Computed values

[DFT-HSE06] Mg2Ni3Si Laves phase: calculated energy band gap = 0.00 eV
[PBE+U] melilite-type Sr2CoGe2O7: E_form = -2.52 eV atom⁻¹
[DFT-r2SCAN] Sc5PSe4 (space group I4/m), at 4 GPa: cell parameter a = 8.506 angstrom, length of lattice vector c = 5.358 angstrom, crystal density = 4.897 g/cm^3, avg. NN distance rNN = 2.597 angstrom, smallest first-neighbour distance of phosphorus = 2.507 angstrom, maximum distance from P to its first-shell neighbors = 2.679 angstrom
[TPSS] TaW2Mo5 (space group P4/mmm): average volume per atom = 15.9 Å³ per atom
[vdW-DF] Zr8Co2N (space group C2/m), +1.2% uniaxial strain along [010] (remark: doubtful: the average over energy may be far from the value at the Fermi level itself, and can even change the other way): D(E) averaged from about 0.4 eV below to about 0.4 eV above EF = 0.955 states/eV per atom
[r2SCAN+D3(BJ)] SnSSe (space group Pm): calculated energy band gap = 0.94 eV; vs experiment: SnSSe (alloy, P-3m1): band gap = 1.59 eV (nanostructure, diffuse reflectance)
[DFT-PBEsol] ScMn3Cu12 (space group P4/mmm) (remark: not the ground state): calculated energy band gap = 0.00 eV
[DFT-PBEsol] MgSc2GeO6 (space group R3): Voigt–Reuss–Hill shear modulus = 84.62 GPa, isotropic Young's modulus in the Voigt–Reuss–Hill (VRH) scheme = 217.4 GPa, C11 = 316.1 GPa, C12 = 148.8 GPa, C13 = 95.55 GPa
[DFT-r2SCAN] HfPt7 (space group I4/mmm): E_form = -0.61 eV atom⁻¹
[DFT-r2SCAN] ScPb (space group Pnma): average volume per atom = 25.2 Å³ per atom
[DFT-HSE06] AuAgCl6 (space group P312): cell parameter a = 6.245 angstrom, length of lattice vector c = 5.896 angstrom, crystal density = 4.316 g/cm^3, avg. NN distance rNN = 2.385 angstrom, smallest first-neighbour distance of chlorine = 2.337 angstrom, maximum distance from Cl to its first-shell neighbors = 2.726 angstrom
[DFT-r2SCAN] Fr2AsOF5 (space group I4mm), -1.6% [110] uniaxial strain (remark: doubtful): hole effective mass (harmonic mean over directions) = 2.759 m0
[mBEEF] LaMnTiSn2 (space group I-4m2) (remark: doubtful): total magnetic moment per atom = 0.38 μ_B/atom
[r2SCAN+rVV10] Co4Pd5PtNi2 (space group P1), ordering with P1 symmetry, 35% of pairs unlike: total magnetic moment per atom = 0.97 μ_B/atom
[HSE06+BSE] CaPS3 (space group R-3), +4.5% [1-100] uniaxial strain: binding energy of the lowest zero-momentum exciton = 0.610 eV, refractive index at λ = 589 nm from the Bethe–Salpeter equation = 2.371
[MVS] PtCo3Al4 (space group P4/mmm), +1.5% uniaxial strain along [110]: calculated energy band gap = 0.00 eV
[rev-vdW-DF2] WHf2Se3Te3 (space group Cm), under 4 GPa pressure: average volume per atom = 24.0 Å³ per atom
[BLYP+D3(BJ)] Cd6S5Se (space group R3m), under 0.5 GPa pressure: electron effective mass = 0.11 m0
[revTPSS] K2PdO2 (space group Cmc21): electron effective mass = 2.00 m0
[SevenNet-0 (machine-learned potential)] NbCo3Ge2 (space group P4/mmm) (remark: without LO-TO splitting): highest optical phonon frequency at Γ = 212 cm⁻¹
[evGW0@r2SCAN] NaHCl2 (space group Pnnm): calculated energy band gap = 8.94 eV
[B3PW91] La3LuSc2O9 (space group P3m1), -2% (0001) biaxial strain: calculated smallest direct gap = 4.859 eV
[SCAN+rVV10] Ag2AuIn (space group P4/mmm): D(E) averaged from about 0.2 eV below to about 0.2 eV above EF = 0.267 states/eV per atom, mean magnitude of the group velocity on the Fermi surface = 13.10 10⁵ m/s
[DFT (LDA)] C38H22 (space group P21/c), under 2 GPa pressure: hole effective mass (harmonic mean over directions) = 2.608 m0